Calculated properties

formula	symmetry	system	theory	remark	result	experimental value
orthorhombic Li₂BaSrP₂	Imm2	-	optB88-vdW	-	hole eff. mass (directional harmonic avg.) 0.329 mₑ; ΔH_mix relative to LiBaP (P63/mmc) and LiSrP (P63/mmc) 13.43 meV atom⁻¹	-
In2AsN	P4/mmm	at 4 GPa	r2SCAN meta-GGA	-	mean atomic volume 17.5 Å3/atom	-
tetragonal LiYTe₂	I4₁/amd	-	DFT (PBEsol)	-	elastic Debye temperature θD 238.8 K	-
cubic Nb₃Ru	Pm3̄n	-	HSE06 hybrid DFT	doubtful: it includes the strain energy of another functional's geometry	formation energy per atom -0.30 eV/atom	-
VS2	R-3m	-	rVV10	not the ground state; doubtful; without LO-TO splitting	highest-frequency Γ mode without LO–TO splitting 414 cm⁻¹	VS2 (P-3m1): highest zone-centre phonon 390 cm⁻¹ (powder, 5 K, far-infrared absorption in a CsI pellet)
rhombohedral Pb₅STe₄	R3̄m	-	DFT-LDA	doubtful: it includes the strain energy of another functional's geometry	formation energy per atom -0.37 eV/atom	-
tetragonal Ag₂HgSiS₄	I4̄2m	-	DFT (PBEsol)	-	conduction-band effective mass 0.13 mₑ	-
Ti2Cu	P21/m	-	PET-MAD-S 1.6 (machine-learned potential)	doubtful	G_Hill 45.11 GPa; polycrystalline Young's modulus (Hill) 119.2 GPa; isotropic Poisson ratio (VRH) 0.321; polycrystalline longitudinal sound velocity 5.413 km/s; speed of sound (shear waves, polycrystal) 2.777 km/s; elastic Debye temperature θD 374.9 K	-
triclinic AsPO₂F₆	P1̄	at 2 GPa	PBE0-1/3	-	calculated smallest direct gap 9.051 eV	-
tetragonal B₃N₂As	I4̄m2	-3.6% uniaxial strain along [001], other dimensions held	r2SCAN meta-GGA	-	strain energy 18.80 meV atom⁻¹; longitudinal stress in uniaxial tension (+) or compression (−) -20.23 GPa	-
orthorhombic Mo₂TiSi₃	Amm2	+0.75% uniaxial strain along [010]	r2SCAN+SOC	-	DOS near EF (about ±0.2 eV) 0.141 states/eV per atom	-
trigonal ditantalum silicide	P3̄m1	-3% biaxial strain in the (10-10) plane	rVV10	-	DOS near EF (about ±0.2 eV) 0.414 states/eV per atom; average band velocity magnitude at EF 4.958 10⁵ m/s; strain energy 15.37 meV atom⁻¹; mean in-plane stress (negative in compression) -4.972 GPa	-